Calculated properties

Ca6N2PSb (P4/mmm) was studied in GGA-PBEsol, where its cell volume per atom equals 21 Å³/atom.
Within GGA-PBEsol, InBPAs (R3m) is found to have a cell volume per atom of 19 Å³/atom.
Within GFN1-xTB (tight binding), Ni3Si (Pm-3m) (+1% biaxial strain in the (001) plane) is found to have a cell volume per atom of 13 Å³/atom.
Ga2SeS (P3m1, No. 156) (P3m1 ordering, 33% unlike pairs) was studied in MACE-MPA-0+D3(BJ) (machine-learned potential), where its cell volume per atom equals 23 Å³/atom.
Within GGA-PBE, HfZrVN3 (P3m1) (remark: doubtful) is found to have a cell volume per atom of 11 Å³/atom.
Within SevenNet-l3i5 (machine-learned potential), B2 PdMn (ε_biax = +0.5% in the (001) plane) is found to have a cell volume per atom of 15 Å³/atom. When unstrained PdMn (Pm-3m) is measured, the volume is 15.63 Å³/atom (diffraction).
PbSi2N4 (P21/m) was studied in PET-OMAD-S (machine-learned potential), where its cell volume per atom equals 13 Å³/atom.
SnTiMg4O8 (F-43m, No. 216) was studied in r²SCAN, where its cell volume per atom equals 11 Å³/atom.
γ-WO3 (P = 4 GPa) was studied in GGA-PBE, where its cell volume per atom equals 13 Å³/atom. Experimentally, WO3 (P21/c) at ambient pressure has a volume of 13.22 Å³/atom (diffraction).
AlInO3 (C2/m, No. 12) was studied in GGA-PBE, where its cell volume per atom equals 11 Å³/atom.
beta-Y2Si2O7 (uniaxially strained by +2% along [001]) was studied in r²SCAN, where its cell volume per atom equals 13 Å³/atom. When unstrained Y2Si2O7 (C2/m) is measured, the volume is 12.91 Å³/atom (100 K, diffraction).
Within r²SCAN, Nb4Ta2C3 (Cm, No. 8) is found to have a cell volume per atom of 14 Å³/atom.
Within r²SCAN, delafossite LaCuO2 (R-3m) (+0.75% biaxial strain in the (0001) plane) is found to have a cell volume per atom of 18 Å³/atom. Experiment gives unstrained LaCuO2 (R-3m) a volume of 18.10 Å³/atom (diffraction).
B1 InSb was studied in SevenNet-l3i5 (machine-learned potential), where its cell volume per atom equals 29 Å³/atom. Experiment gives InSb (F-43m) a volume of 33.98 Å³/atom (diffraction).
Within PET-OMat-S+D3(BJ) (machine-learned potential), Sn2HfS6 (C2/m, No. 12) (P = 3 GPa) is found to have a cell volume per atom of 21 Å³/atom.
Nd2O2Se (P-3m1, No. 164) (ε_biax = +2% in the (0001) plane) was studied in PET-OMat-S (machine-learned potential), where its cell volume per atom equals 20 Å³/atom. Experimentally, unstrained Nd2O2Se (P-3m1) has a volume of 19.12 Å³/atom (diffraction).
Cu2AgPt (P2/m, No. 10) (ε_biax = +2% in the (001) plane) was studied in EAM (force field), where its cell volume per atom equals 14 Å³/atom.
SnGe2 (C2/m, No. 12) (ε_biax = +3% in the (001) plane) was studied in GFN1-xTB (tight binding), where its cell volume per atom equals 27 Å³/atom.
Al2InSb3 (P1, No. 1) (uniaxially strained by +3% along [001]) was studied in GGA-PBE (remark: doubtful: it relaxed to a cell whose proportions differ from the given one's by over 8%), where its cell volume per atom equals 33 Å³/atom.
SnHfCa2O6 (I4mm, No. 107) (P = 6 GPa) was studied in GGA-PBEsol, where its cell volume per atom equals 13 Å³/atom.
Within GGA-PBE, ZrSnGe2 (P-4m2, No. 115) is found to have a cell volume per atom of 30 Å³/atom.
Within GGA-PBEsol, MnNiF4 (Cmmm) (+2.25% biaxial strain in the (100) plane) is found to have a cell volume per atom of 12 Å³/atom.
Co6WTa (P-6m2, No. 187) (ε_biax = +2% in the (10-10) plane) was studied in EAM (force field), where its cell volume per atom equals 12 Å³/atom.
Within PBE+D3(BJ), WMoO4 (P-6m2) (+2% biaxial strain in the (0001) plane) is found to have a cell volume per atom of 12 Å³/atom.
Within GGA-PBE, Nb3AsP2 (Cm, No. 8) is found to have a cell volume per atom of 17 Å³/atom.
Li2SrGa2 (I4/mmm) (+1% biaxial strain in the (001) plane) was studied in PET-OMat-S (machine-learned potential), where its cell volume per atom equals 23 Å³/atom.
Within GGA-PBEsol, TiNi4SiO8 (F-43m, No. 216) is found to have a cell volume per atom of 10 Å³/atom.
NiAs-type MoN (P63/mmc) (+1% biaxial strain in the (0001) plane) was studied in PET-OMAD-S (machine-learned potential), where its cell volume per atom equals 10 Å³/atom. Measurements on unstrained MoN (P63mc) find a volume of 10.01 Å³/atom (diffraction).
Within GGA-PBE, Sc3GaN4 (P-43m, No. 215) is found to have a cell volume per atom of 14 Å³/atom.
Within GGA-PBEsol, RuTaO4 (Pmn21, No. 31) is found to have a cell volume per atom of 11 Å³/atom.
GaFeNi3Ge3 (Pmc21, No. 26) was studied in GGA-PBE, where its cell volume per atom equals 14 Å³/atom.
GdS (Fm-3m, No. 225) was studied in SevenNet-0 (machine-learned potential), where its cell volume per atom equals 22 Å³/atom.